Calculated properties

## Mg2B in P-3m1, (11-20) surface, 6.3 Å slab
HSE06 results
theoretical bandgap: 0.00 eV

## Nb3PtS8 in P-3m1
HSE06+D3(BJ) results
mean atomic volume: 18.0 Å³ per atom

## CuAgGa2Se4 in I-4
PET-MAD-S 1.6+D3(BJ) (machine-learned potential) results
mean atomic volume: 22.9 Å³ per atom

## L21 MnCo2Ge
WC results
electronic density of states near the Fermi level (within about 0.4 eV): 0.410 states/eV per atom
near-EF spin polarization: 63.82 %
maximum site-projected spin moment: 2.939 μ_B
measured: ordered moment = 3.25 μB (for Mn, XMCD)

## In2GaAlSb4 in P-4m2, Zn substituting for Ga, 1 in 4
r2SCAN+D4 results
substitution energy: 0.51 eV

## SrInAlTe4, (100) thin film, ca. 12 Å thick, in the ordered crystal's own setting, outermost Te sites occupied by Se
HSE06 results
valence band maximum below the vacuum level: 5.95 eV

## In2AlAs3 in P1, point defect Zn(In) (site 1 of 4), 1 in every 12 substituted
r2SCAN+D3(BJ) results
remark: doubtful: it includes the strain energy of another functional's geometry
substitution energy: 0.72 eV

## Ba3W2O9 in R-3c, point defect Ir(W), 1 in every 4 substituted
PBE0 results
remark: doubtful
theoretical widest band gap in the vicinity of the Fermi level: 3.318 eV

## MgIr4NiGa2 in P4/mmm, neutral point defect Ir(Ni), 32-atom simulation cell
PBEsol results
electronic density of states near the Fermi level (within about 0.4 eV): 0.646 states/eV per atom
near-EF spin polarization: -8.21 %
total spin moment per cell: 2.89 μ_B
maximum site-projected spin moment: 0.715 μ_B

## NbCuSn in Pnma, (010) surface, 5.8 Å film
r2SCAN results
average nearest-neighbor distance: 2.548 Å
slab thickness d between the centres of the outermost atoms: 4.906 Å
minimum atomic pair distance r_min: 2.451 Å

## ordered Sn0.1875Ge0.0625Si0.75 in Cm, point defect Ga(Sn) (next to 3 Si and 1 Sn), 1 in every 9 substituted
HSE06 results
remark: doubtful: the average over energy may be far from the value at the Fermi level itself, and can even change the other way
electronic density of states near the Fermi level (within about 0.4 eV): 0.035 states/eV per atom

## WRu3 in I4/mmm, (100) surface, 7.6 Å slab
PBEsol results
vacuum work function: 4.78 eV